DFT results

Within hybrid DFT (HSE06), triclinic Ga2CuAgSeSTe2 (P1) is found to have an atomic volume of 25 Å³ per atom.
tetragonal AlIn2ScN4 (I-4) was studied in DFT (PBEsol), where its atomic volume equals 14 Å³ per atom.
Within DFT (PBEsol), monoclinic CdZnSr4P2As2 (Pm) is found to have an average electron effective mass of 0.10 m_e.
trigonal PtTe2 (P-3m1) (biaxially strained by -2.4% in the (0001) plane) was studied in rev-vdW-DF2, where its atomic volume equals 26 Å³ per atom. Experiment gives unstrained PtTe2 (P-3m1) a volume of 24.43 Å³/atom (diffraction).
tetragonal RhPdCaP2 (I-4m2) was studied in DFT (PBEsol), where its ρλ figure of merit for basal-plane transport equals 29.29 10⁻¹⁶ Ω m², its c-axis resistivity–mean free path product equals 10.32 10⁻¹⁶ Ω m², its ν_VRH equals 0.344, its polycrystalline longitudinal elastic wave velocity v_l equals 5.587 km/s, its polycrystalline shear wave velocity equals 2.721 km/s and its Debye characteristic temperature from elastic data equals 363.5 K.
trigonal In3PAsSb (P3m1) was studied in DFT (r2SCAN), where its atomic volume equals 30 Å³ per atom.
Within WC, hexagonal V2WB6 (P6/mmm) is found to have an atomic volume of 8 Å³ per atom.
monoclinic SnSi6C (Pm) was studied in PET-OMat-S (machine-learned potential), where its bulk modulus K equals 88 GPa.
tetragonal Ti3NbC2N2 (I4/mmm) was studied in PET-OMAD-S (machine-learned potential), where its lowest zone-center optical phonon frequency (negative if imaginary) equals 193.4 cm-1.
Within hybrid DFT (HSE06), tetragonal AlNaSiSe4 (I-4) (constrained to the AgAlSiSe4 lattice) is found to have a calculated minimum direct band gap of 3.856 eV.
Within OFR2, ScGa4AlN6 (P3m1) is found to have an average electron effective mass of 0.20 m_e.
tetragonal AlGa2P2As (I-4m2) (pressurized to 2 GPa) was studied in DFT (r2SCAN), where its volumetric strain equals -2.222 %.